[DFT-PBEsol] B1 indium arsenide: ρ = 6.974 g/cc, mean distance to the closest neighbouring atom = 2.827 angstrom, a-axis length = 5.654 angstrom, mean bond length between the As site and its 6 nearest neighbours = 2.827 angstrom [measured: InAs (cubic -43m, F-43m): density 5672 kg/m³]
[DFT-PBEsol] orthorhombic ScAlTe2H2 (Pmm2): atomic volume = 16.8 Å^3/atom
[DFT-PBEsol] rhombohedral In2CTe (R3m), under biaxial strain of -1% in the (0001) plane: a-axis length = 3.908 angstrom, cell length c = 21.79 angstrom, ρ = 6.383 g/cc, mean distance to the closest neighbouring atom = 2.354 angstrom, shortest center-to-vertex distance in the In coordination polyhedron = 2.172 angstrom, maximum first-shell bond length around indium = 2.283 angstrom
[DFT-PBE] Pd (palladium), at 3 gigapascals: density of states within about 0.2 eV of the Fermi energy = 2.217 states/eV per atom, avg. Fermi velocity vF = 2.868 10⁵ m/s
[HSE06@PBE] trigonal YGe2SbTe5 (P3m1): calculated lowest direct band-gap energy E_dir = 0.803 eV
[SevenNet-0 (machine-learned potential)] TaMnPtAl (F-43m) (remark: without LO-TO splitting): highest-frequency Γ mode without LO–TO splitting = 295 cm-1
[LAK] cubic PbZrO3 (lead zirconate) (Pm-3m), at the lattice parameters of PbTiO3: calculated VBM–CBM gap = 3.17 eV
[DFT-PBEsol] SmOCl (P4/nmm), +0.8% biaxial strain in the (110) plane: atomic volume = 17.3 Å^3/atom [measured: unstrained SmOCl (P4/nmm): volume 17.76 Å³/atom (diffraction)]
[MACE-MPA-0+D3(BJ) (machine-learned potential)] orthorhombic HfZrO3S (Pmm2): formation energy from the elements = -3.03 eV/atom
[TASK] BeZnSe2 (P3m1), +1.5% shear strain between [1-100] and [0001]: calculated VBM–CBM gap = 3.83 eV
[DFT-PBEsol] trigonal In2GaSbN4 (P3m1): atomic volume = 15.1 Å^3/atom
[PET-OMAD-S (machine-learned potential)] InSe (indium monoselenide), 2D sheet, under an in-plane biaxial strain of +0.75%: strain energy Es = 0.798 meV atom⁻¹, average in-plane stress σ2D (+ tensile, − compressive) = 0.482 N/m
[DFT-PBEsol] Ga2B3N4P (Imm2): electron effective mass m* = 0.41 m₀
[vdW-DF] hexagonal RhCo (P-6m2), under biaxial strain of -2.4% in the (10-10) plane: atomic volume = 13.1 Å^3/atom
[PET-OMAD-S (machine-learned potential)] trigonal GeSi3C3Sn (P3m1): second-order elastic constant C44 = 53.67 GPa
[DFT-PBEsol] Ga2Al2SiO8 (Cm), +1.5% biaxial strain in the (001) plane, other dimensions held: mh* (harmonic average over directions) = 3.450 m₀, strain energy Es = 5.637 meV atom⁻¹, average in-plane stress (tensile positive) = 6.292 GPa